L12 MnPd3 was studied in PBEsol (remark: without LO-TO splitting), where its top zone-centre optical mode equals 229 1/cm.
Within HSEsol, α-ThSi2-type LaGe2 (I4_1/amd, #141) (uniaxial [001] strain of +1.5%) (remark: without LO-TO splitting) is found to have a top zone-centre optical mode of 225 1/cm.
HgCd3STe3 (P3m1) was studied in MACE-MPA-0 (machine-learned potential) (remark: without LO-TO splitting), where its top zone-centre optical mode equals 237 1/cm.
Within r2SCAN, CsAuF6 (R-3) (-2% biaxial strain in the (10-10) plane) (remark: without LO-TO splitting) is found to have a top zone-centre optical mode of 625 1/cm. As measured, unstrained CsAuF6 (R-3) has a highest zone-centre phonon of 640 cm⁻¹ (powder, infrared absorption).
PbZn3S2Se2 (Pm, #6) was studied in r2SCAN (remark: without LO-TO splitting), where its top zone-centre optical mode equals 325 1/cm.
GaAlN2 (P4/mmm, #123) was studied in r2SCAN (remark: without LO-TO splitting), where its top zone-centre optical mode equals 675 1/cm.
AgTlSe2 (R-3m) was studied in PET-MAD-S 1.6 (machine-learned potential) (remark: without LO-TO splitting), where its top zone-centre optical mode equals 132 1/cm.
In3AlP4 (I-42m, #121) (-1.6% biaxial strain parallel to (100)) was studied in r2SCAN (remark: without LO-TO splitting), where its top zone-centre optical mode equals 424 1/cm.
Within PBEsol, beta-W (+1.2% biaxial strain parallel to (110)) (remark: without LO-TO splitting) is found to have a top zone-centre optical mode of 250 1/cm.
Within r2SCAN, Al3P2As (P-4m2, #115) (at a pressure of 4 GPa) (remark: without LO-TO splitting) is found to have a top zone-centre optical mode of 495 1/cm.
ZrSiC2 (P3m1, #156) was studied in PET-OMat-S+D3(BJ) (machine-learned potential) (remark: without LO-TO splitting), where its top zone-centre optical mode equals 781 1/cm.
Within HSE06, Fe3CuNi2Ge2 (Fmmm) (remark: doubtful; without LO-TO splitting) is found to have a top zone-centre optical mode of 288 1/cm.